First-principles data

HSE06 run on SnSi6 (C2/m) finished: calculated max. energy gap near EF = 0.303 eV, calculated HOMO-LUMO energy gap ΔEHL = 0.303 eV
r2SCAN+rVV10 run on RbLiCd3O4 (Cm, monoclinic), neutral lithium-on-cadmium antisite defect (Li_Cd) (site 3 of 3), 27-atom cell finished: total spin magnetic moment of the cell = 1 Bohr magnetons, largest local spin magnetic moment μ_spin = 0.406 Bohr magnetons
HSE06 run on InGa6P7 (R3m), Zn substituting for Ga (site 1 of 6), 1 in 18 (remark: doubtful: it includes the strain energy of another functional's geometry) finished: substitution energy = 1.19 eV
r2SCAN+D3(BJ) run on Ag4BiSb3O4S4 (I4mm, tetragonal) (remark: doubtful: the cell and its end members may not have kept one structure) finished: excess enthalpy over a mechanical mixture of P4/nmm AgBiOS and P4/nmm AgSbOS = -8.711 meV atom⁻¹
HSE06 run on LaScHfPt2 (F222, orthorhombic) finished: average volume per atom = 22.9 A^3/atom
PBEsol run on AlSiO3 (P-31m, trigonal) finished: Voigt–Reuss–Hill shear modulus = 89.02 GPa, Hill-averaged Young's modulus = 224.5 GPa, second-order elastic constant C11 = 358.0 GPa, second-order elastic constant C12 = 95.83 GPa, second-order elastic constant C13 = 73.42 GPa, second-order elastic constant C33 = 239.7 GPa
PBEsol run on In2CuCl2Br2 (I4/mmm, tetragonal) finished: calculated bandgap energy = 0.00 eV
PBEsol run on LuAu3(100) (Pmmn, orthorhombic), 7.4 Å film finished: electron work function = 4.25 eV
MACE-MPA-0 (machine-learned potential) run on MgCuP (F-43m, cubic), neutral copper-on-magnesium antisite defect (Cu_Mg), 24-atom cell, from the pure elements finished: formation energy E_f = 0.85 eV
LDA run on AsP (P3m1, trigonal), two-dimensional crystal, 1 layer finished: cleaving energy = 0.27 J m⁻²
N12 run on Ba2LuWO6 (Fm-3m), (110) surface, 11.7 Å film (remark: doubtful: it includes the strain energy of another functional's geometry) finished: surface energy = 1.17 J m⁻²
HISS run on ordered In0.75Ga0.25As (Amm2, orthorhombic), gallium-site boron (B_Ga), 1 in 4 finished: calculated max. energy gap near EF = 0.863 eV, calculated HOMO-LUMO energy gap ΔEHL = 0.863 eV [experiment: undoped In0.75Ga0.25As (alloy, F-43m): band gap = 0.57 eV (13 K, photoluminescence)]
r2SCAN run on SnSi3CGe3 (R3m) finished: enthalpy of formation = 0.19 eV atom⁻¹
LDA run on Mg2Zn6S7Se (Cm, monoclinic), neutral sulfur vacancy (V_S) (site 4 of 7), 32-atom cell, from the pure elements (remark: doubtful: it includes the strain energy of another functional's geometry) finished: formation energy E_f = 4.31 eV
r2SCAN run on SrNiO3 (Pm-3m, cubic), nickel-site magnesium (Mg_Ni), 1 in 8 (remark: doubtful) finished: DOS near EF (about ±0.4 eV) = 0.779 states/eV per atom, spin polarisation near the Fermi level = 10.76 %, total spin magnetic moment of the cell = 2.03 Bohr magnetons, largest local spin magnetic moment μ_spin = 0.763 Bohr magnetons
r2SCAN run on MnAu3(0001) (P6_3/mmc, hexagonal), 4.7 Å film (remark: not the ground state) finished: surface energy = 0.87 J m⁻²